First-principles data

Within our DFT code (PBE), TiC on 2.1 nm HfO2 and 0.5 nm SiO2, oxygen plane with 3 vacant, contact plane with 4 vacant, second plane with 4 N is found to have a threshold voltage of -0.0525 V, a base-10 logarithm of the gate leakage current density of -2.51 A/cm², a channel charge density of 13.7 10¹²/cm², an effective work function of 4.15 eV and a separation work of 10.1 J/m2.

BiMg2VO6 (Cmcm, No. 63) was studied in r²SCAN, where its calculated density equals 5.07 g/cc, its energy relative to competing phases equals 6 meV per atom and its E_coh equals 5.22 eV per atom. When BiMg2VO6 (Cmcm) is measured, the density is 5.093 g/cm³ (single crystal, calculated from X-ray cell, single-crystal X-ray diffraction).

Within RPBE, the (110) surface of B2 RuAl (Pm-3m) is found to have a ΔE_N (RPBE) of -0.45 eV, an E_ads of CO (RPBE) of -1.95 eV and a RPBE adsorption energy difference ΔE_N − ΔE_CO of 1.49 eV.

cotunnite-type SrH2 (Pnma) was studied in r²SCAN, where its magnetic moment per atom equals 0.00 μ_B/atom.

NaLaBe4N4 (I422, No. 97) was studied in r²SCAN, where its calculated density equals 3.82 g/cc, its energy relative to competing phases equals 3 meV per atom and its E_coh equals 5.07 eV per atom.

a four-coordinate vacancy with one Al neighbor in the polar phase of HfO2 at a relative chemical potential Δμ(O) of −3 eV was studied in our DFT code (r2SCAN, Freysoldt), where its E_relax for the first trapped electron equals 1.13 eV, its first-electron optical trap depth equals 2.96 eV, its effective U equals 0.278 eV and its E_bind equals 0.721 eV.

Sr2CaTeO6 (P21/c) was studied in r²SCAN, where its atomic volume equals 13.9 Å3/atom. Measurements on it find a volume of 13.91 Å³/atom (diffraction).

H_i in Tl2Re3Se6 (C2/c, No. 15) was studied in the study of a defect (r2SCAN, against HSE06's band edges), where its defect formation enthalpy at mid-gap EF under the growth conditions most favourable to the defect equals 1.32 eV.

Within our DFT code (PBE), the TiN gate/9 ML AlN barrier/GaN channel stack (strain −1.5%, In in channel plane 2) (remark: planes in order from the GaN) is found to have an areal carrier density of 20.1 10¹²/cm², a mean barrier height ⟨ΦB⟩ of 1.87 eV, a buckling height of the least buckled nitride plane of 0.60 angstrom, a depth of the 2DEG in the channel of 3.79 angstrom and a sub-band separation of 0.964 eV.

BaCl2·H2O (Pnma, No. 62) was studied in r²SCAN, where its calculated density equals 3.32 g/cc, its energy relative to competing phases equals 1 meV per atom and its E_coh equals 4.03 eV per atom. As measured, it has a density of 3.28 g/cm³ (orthorhombic).

Ga3InSb4 with −0.8% applied strain was studied in VASP (HSE06, coarse mesh), where its radiative B coefficient equals 0.702 10⁻¹⁰ cm³/s, its base-10 logarithm of the direct hole Auger coefficient equals -27.13 cm⁶/s and its energy of the lowest X or L valley above the Γ valley equals 0.311 eV.

Within r²SCAN, MgH2F4 (Fdd2, No. 43) is found to have a magnetic moment per atom of 0.00 μ_B/atom.

ThNI (thorium nitride iodide) (R-3m, No. 166) was studied in HSE, where its calculated electronic band gap equals 2.77 eV.

Within PBE perturbation theory, SiO2 zeolite TON with 4 bridging CF2 groups is found to have a refractive index of 1.489.

Within r²SCAN, BaHgO2 (R-3m, No. 166) is found to have a calculated density of 6.45 g/cc, an energy relative to competing phases of -171 meV per atom and an E_coh of 3.82 eV per atom.

GdAl (Cmcm, No. 63) was studied in r²SCAN, where its formation enthalpy equals -0.44 eV per atom.